Simulation summary

- BeO (space group No. 216), biaxial ε∥ = +1.6%, (111) plane: PET-OMat-S (machine-learned potential) volume 7 Å^3/atom [experimental value: unstrained BeO (P63mc): volume = 6.90 Å³/atom (diffraction)]
- LaZn (space group No. 221): DFT (PBE) D(E) averaged from about 0.2 eV below to about 0.2 eV above EF 1.067 states/eV per atom, ⟨vF⟩ 4.010 10⁵ m/s, G_VRH 25.77 GPa, Hill-averaged Young's modulus 65.35 GPa, elastic constant C11 68.89 GPa, elastic constant C12 35.96 GPa
- Mn3Fe3Co2 (space group No. 115): PET-OMat-S (machine-learned potential) formation enthalpy 0.0 eV/atom
- Na2Cu2WO6 (space group No. 12): HSE06 hybrid DFT computed direct gap Eg,dir 3.742 eV, maximum site-projected spin moment 0.718 μB
- AlBN2 (space group P-6m2), at 6 GPa: rVV10 computed direct gap Eg,dir 2.053 eV
- Sc2MnS4Cl2 (space group No. 139), +1.5% shear, axes [110] and [001]: r2SCAN+rVV10 magnetization M 0.3 μ_B/atom
- ordered Sn0.125Si0.875C (space group No. 6), +3% shear, axes [010] and [100]: DFT (PBEsol) average nearest-neighbor distance 1.891 Å, shortest Si nearest-neighbour distance 1.822 Å, largest Si–ligand distance in the first coordination shell 1.964 Å
- ZnSnS2 (space group No. 99), under 1 GPa: HSE06 hybrid DFT computed band gap 0.0 eV
- CoPtNi (space group No. 156), ε = +1.5% along [11-20], all other strain components zero: SevenNet-l3i5 (machine-learned potential) strain energy per atom 2.295 meV per atom, uniaxial stress (+ tensile, − compressive) 3.792 GPa
- defect chalcopyrite CdAl2S4 (space group I-4): MACE-MPA-0 (machine-learned potential) volume 23 Å^3/atom [experimental value: volume = 22.82 Å³/atom (diffraction)]
- ordered IrNiSi0.5Ge1.5 (space group No. 6): DFT (PBE) D(E) averaged from about 0.2 eV below to about 0.2 eV above EF 0.323 states/eV per atom
- AgCrZrSe4 (space group P2/m): DFT (PBE) magnetization M 0.4 μ_B/atom
- cubic BAs (space group No. 216): GW (G₀W₀@PBE) computed direct gap Eg,dir 4.080 eV [experimental value: smallest direct gap = 4.12 eV (zinc blende, 300 K, spectroscopic ellipsometry)]
- K4P3Br3 (space group No. 8), under 4.5 GPa: PBE+D4 computed band gap 1.0 eV
- Sn3GeSi2N8 (space group Imm2), -2.4% biaxial strain in the (010) plane, other dimensions held: PET-OMAD-S (machine-learned potential) strain energy per atom 22.55 meV per atom, average in-plane stress (tensile positive) -14.16 GPa
- Zr4C3N (space group R-3m), -1.6% biaxial strain in the (10-10) plane: DFT (PBE) D(E) averaged from about 0.2 eV below to about 0.2 eV above EF 0.160 states/eV per atom, strain energy per atom 11.03 meV per atom, average in-plane stress (tensile positive) -8.632 GPa